First-principles data

orthorhombic C₄H₆N₂S₂Sn in #59, at p = 4 GPa by r2SCAN+D3(BJ) -> volume 11.4 Å³ per atom [observed: C4H6N2S2Sn (Pmmn) at ambient pressure: volume 13.92 Å³/atom (174 K, diffraction)]
orthorhombic cobalt platinum tin germanide Co₂PtSnGe in #38, at p = 6 GPa by PBEsol -> volume 15.9 Å³ per atom
rhombohedral SnGeIn₄Se₈ in #160 by PBEsol -> volume 27.2 Å³ per atom
orthorhombic lutetium scandium indium fluoride LuSc₃In₂F₁₄ in #44 by PBEsol -> volume 14.6 Å³ per atom
cubic strontium lutetium iron oxide Sr₂LuFeO₆ in #225, +2% (001) biaxial strain by TM (remark: not the ground state) -> largest spin moment on one atom 2.355 μB
tetragonal intermetallic TiCrIr₆ in #123 by r²SCAN -> net moment 0.14 μB per atom
langasite-type Ca₃Ga₃Si₂TaO₁₄ by HSE06 (remark: doubtful) -> hole mass (harmonic mean over directions) 3.359 m_e
orthorhombic intermetallic Ag₃Sn in #44 by RPA@r2SCAN -> energy of formation 0.03 eV per atom [observed: Ag3Sn (Pmmn): formation enthalpy -18.8 kJ/mol (extrapolated from measurements at 327 to 427 K, at 298 K, by electromotive force measurements)]
rhombohedral potassium samarium oxide KSmO₂ in #166, +1.5% axial strain in the [112̄0] direction by HSE06 -> net moment 1.25 μB per atom
MoPd8 in I4/mmm by MACE-MPA-0 (machine-learned potential) -> elastic constant C44 90.52 GPa, Poisson's ratio (Hill average) 0.330, longitudinal speed of sound in a polycrystal 4.794 km/s, transverse speed of sound in a polycrystal 2.414 km/s, elastic Debye temperature 324.2 K
beta-MoB in Cmcm, +0.5% biaxial strain in the (100) plane by rSCAN -> density of states within about 0.2 eV of the Fermi level 0.435 states/eV per atom, mean Fermi velocity 5.892 10⁵ m/s
Ge₂S₃Se, 2D sheet by r²SCAN -> ionization potential 6.13 eV
Nb2S3Te, sheet, -1.6% uniaxial strain along a shortest lattice vector by r2SCAN+rVV10 (remark: doubtful) -> work function 5.92 eV
cubic intermetallic MgAu₂In in #225 by r²SCAN -> volume 18.6 Å³ per atom
cubic lanthanum palladium antimonide LaPd₂Sb in #225 by HSE06 -> lowest optical phonon at the zone centre (negative if imaginary) 47.08 cm⁻¹
cubic intermetallic Pd₃Al in #221 by LDA -> density of states within about 0.2 eV of the Fermi level 0.825 states/eV per atom, mean Fermi velocity 3.455 10⁵ m/s
rhombohedral Ba₃SiS₄O in #160, at p = 1 GPa by r2SCAN+SOC -> volume 27.4 Å³ per atom
TaNi6As in P4/mmm by r²SCAN -> energy of formation -0.22 eV per atom
cubic intermetallic Li₇Cu in #225 by PBEsol -> density of states within about 0.2 eV of the Fermi level 0.439 states/eV per atom
trigonal NbPt₃Se₆Te₂ in #156 by rev-vdW-DF2 -> volume 22.4 Å³ per atom
trigonal lutetium silver molybdenum oxide LuAgMo₂O₈ in #164 by HSE06 -> theoretical smallest direct gap 5.082 eV [observed: LuAgMo2O8 (scheelite-type, I41/a): band gap 3.08 eV]
rhombohedral Sn₄SiGe₃ in #160, +0.75% axial strain in the [0001] direction by r²SCAN -> density of states within about 0.2 eV of the Fermi level 0.102 states/eV per atom, energy relative to the unstrained cell 0.464 meV/atom, uniaxial stress, positive in tension 0.756 GPa
monoclinic Mg₄Te₂I₃Br in #8 by optB86b-vdW (remark: doubtful) -> mean electron mass 0.34 electron masses
rhombohedral magnesium nitride Mg₂N in #166 by rVV10 -> lowest optical phonon at the zone centre (negative if imaginary) 265.7 cm⁻¹
HP1-SiS2 in P21/c, +1.2% shear strain between [010] and [100] by GW (G₀W₀@r2SCAN) -> theoretical band gap 5.04 eV
rhombohedral Sn₂Si₅C₄Ge₃ in #160, at p = 0.5 GPa by rev-vdW-DF2 -> density of states within about 0.4 eV of the Fermi level 0.198 states/eV per atom
orthorhombic cobalt vanadium oxide CoVO₄ in #65, +1% (100) biaxial strain by r²SCAN -> longest distance from O to its first shell of neighbours 1.910 Å, strain normal to the (100) plane -0.383 %
orthorhombic potassium chromium fluoride KCr₂F₇ in #65, cell parameters taken from KTi₂F₇ by r2SCAN+rVV10 -> largest spin moment on one atom 2.531 μB
rhombohedral Be₂Zn₅Se₂Te₅ in #160 by r²SCAN -> energy of formation -0.58 eV per atom
Fe2Pt3Co2 in C2/m by optPBE-vdW -> net moment 1.43 μB per atom
UCoSn5 in P4/mmm by PBEsol -> density 9.678 g/cm³, mean distance to the nearest neighbour 2.822 Å, lattice constant a 4.482 Å, lattice constant c 7.607 Å, mean distance from the Co site to its 8 nearest neighbours 2.683 Å
cubic cesium ruthenium iodide Cs₂RuI₆ in #225, cell parameters taken from Rb₂RuI₆ by LDA -> largest spin moment on one atom 1.286 μB